Calculated properties

When TiGeTe (P4/nmm) is calculated with r²SCAN, the ΔHf is -0.62 eV per atom.

When cubic PdSr (Pm-3m) is calculated with PBE, the ΔHf is -0.54 eV per atom.

We ran r²SCAN on monoclinic Al2CaO4 (P21/m) and found that its ΔHf is -3.33 eV per atom. In the lab, Al2CaO4 (P21/c) shows a formation enthalpy of -2320 kJ/mol (298 K, thermochemical tables).

When trigonal Ga2BaH2 (P-3m1) is calculated with r2SCAN+rVV10, the ΔHf is -0.57 eV per atom.

We ran r²SCAN on β-MoMgO4 and found that its ΔHf is -2.49 eV per atom. When it is measured, the formation enthalpy is -329.9 kcal/mol (298 K).

We ran r2SCAN+rVV10 on monoclinic LuLi3I6 (C2/m) and found that its ΔHf is -1.42 eV per atom.

When tetragonal Ni3Pr2As2P2 (P-4m2) is calculated with r²SCAN, the ΔHf is -1.03 eV per atom.

We ran r2SCAN+U on monoclinic CrFeK4O8 (Cm) and found that its ΔHf is -1.73 eV per atom.